When HgMgTe2 (I-42d) is calculated with DFT (r2SCAN), the V/N is 34.7 Å³ per atom.
When Cu4SrSi2 (Cmmm) is calculated with DFT (r2SCAN), the V/N is 15.7 Å³ per atom.
When Cd2AgBO4 (I-42m) is calculated with hybrid DFT (HSE06), the V/N is 12.5 Å³ per atom.
When CdCsAsO4 (P21/m) is calculated with DFT (r2SCAN), the V/N is 18.2 Å³ per atom.
We ran r2SCAN+rVV10 on orthorhombic perovskite NbSrO3 and found that its V/N is 13.0 Å³ per atom. As measured, NbSrO3 (Pnma) has a volume of 13.07 Å³/atom (diffraction).
When Ca7Sn3O2 (Cmmm) is calculated with hybrid DFT (HSE06), the V/N is 23.7 Å³ per atom.
We ran DFT (r2SCAN) on La3Bi3O11 (Pn-3) and found that its V/N is 15.0 Å³ per atom.
We ran DFT (r2SCAN) on WHf4N4 (I4/m) and found that its V/N is 12.3 Å³ per atom.
When Bi3O2S3 (I4/mmm) is calculated with r2SCAN+rVV10, the V/N is 20.5 Å³ per atom. Experimentally, it has a volume of 20.31 Å³/atom (diffraction).
We ran DFT (r2SCAN) on TaGe2 (P6222) and found that its V/N is 16.0 Å³ per atom. In the lab, it shows a volume of 15.79 Å³/atom (diffraction).
We ran DFT (r2SCAN) on InGe3C3N (Pm) and found that its V/N is 12.7 Å³ per atom.
When Ti4Sr3BaO12 (P4/mmm) is calculated with r2SCANh, the V/N is 12.0 Å³ per atom.
We ran optB86b-vdW on β-Ga2Se3 (Cc) and found that its V/N is 25.0 Å³ per atom. Measurements on Ga2Se3 (Cc) find a volume of 24.56 Å³/atom (diffraction).
We ran r2SCAN+rVV10 on Al2O3 (Pbcn) and found that its V/N is 8.3 Å³ per atom. In the lab, Al2O3 (R-3c) shows a volume of 8.50 Å³/atom (diffraction).
When BaCaTi2O6 (I4mm) is calculated with r2SCANh, the V/N is 12.4 Å³ per atom.
When LiLaC2O6 (C2/c) is calculated with r2SCAN+rVV10, the V/N is 11.2 Å³ per atom.
We ran DFT (LDA) on MnP-type CrP and found that its V/N is 11.5 Å³ per atom. Experimentally, it has a volume of 12.47 Å³/atom (diffraction).
When AlMo2C MAX phase is calculated with DFT (r2SCAN), the V/N is 13.2 Å³ per atom.
When Sc2ZrC2 (P-3m1) is calculated with DFT (r2SCAN), the V/N is 16.0 Å³ per atom.
We ran DFT (r2SCAN) on InAg2BSe4 (I-4) and found that its V/N is 23.5 Å³ per atom.
We ran DFT (r2SCAN) on Ga3Ni2La3 (Cmcm) and found that its V/N is 22.1 Å³ per atom.
When Ba5Pa3O12 (P-62m) is calculated with DFT (r2SCAN), the V/N is 18.4 Å³ per atom.
When CrScSr2AsO3 (P4/nmm) is calculated with DFT (r2SCAN), the V/N is 16.7 Å³ per atom.
When SiO2 (I-42d) is calculated with DFT (r2SCAN), the V/N is 14.9 Å³ per atom. In the lab, SiO2 (P3121) shows a volume of 12.58 Å³/atom (diffraction).
We ran r2SCAN+rVV10 on Rh2Mg (P63/mmc) and found that its V/N is 15.6 Å³ per atom.
We ran hybrid DFT (HSE06) on Nb2SrSb2O9 (I4/mmm) and found that its V/N is 12.9 Å³ per atom.
When CuSiAsS (R3m) is calculated with hybrid DFT (HSE06), the V/N is 19.3 Å³ per atom.
We ran DFT (r2SCAN) on CrFeTeO6 (P-421m) and found that its V/N is 10.6 Å³ per atom.
When Ga5Sc3O12 (Pm) is calculated with DFT (r2SCAN), the V/N is 11.5 Å³ per atom.
We ran DFT (r2SCAN) on Cd3NaRbO4 (Cm) and found that its V/N is 17.0 Å³ per atom.
We ran DFT (r2SCAN) on SnV3 (Pm-3n) and found that its V/N is 15.9 Å³ per atom. In experiments on SnV3 (Pm-3n), the volume is 14.99 Å³/atom (diffraction).
When quadruple perovskite Ti4Cu3SrO12 is calculated with r2SCAN+U, the V/N is 10.3 Å³ per atom.